Ag2Ti2VO6(PO4) in Pna21 was studied in r2SCAN+rVV10, where its cell volume per atom equals 13.1 Å^3/atom.

tetragonal ordered BeSe0.8S0.2 in I-4 was studied in r2SCAN+rVV10, where its cell volume per atom equals 16.5 Å^3/atom.

NiAs-type platinum monobismuthide in P63/mmc was studied in r2SCAN meta-GGA, where its cell volume per atom equals 23.0 Å^3/atom. In experiments on it, the volume is 22.13 Å³/atom (diffraction).

Within r2SCAN meta-GGA, trigonal La3Ga3Al2SnO14 in P321 is found to have a cell volume per atom of 13.1 Å^3/atom.

orthorhombic NiFeF4 in Cmmm was studied in r2SCAN+U, where its cell volume per atom equals 11.7 Å^3/atom.

rhombohedral KGeSb in R3m was studied in HSEsol, where its cell volume per atom equals 31.1 Å^3/atom.

monoclinic Cs4Cd3Te7 in Cm was studied in r2SCAN+rVV10, where its cell volume per atom equals 41.5 Å^3/atom.

rhombohedral NiPtO2 in R-3m was studied in r2SCAN meta-GGA, where its cell volume per atom equals 10.6 Å^3/atom.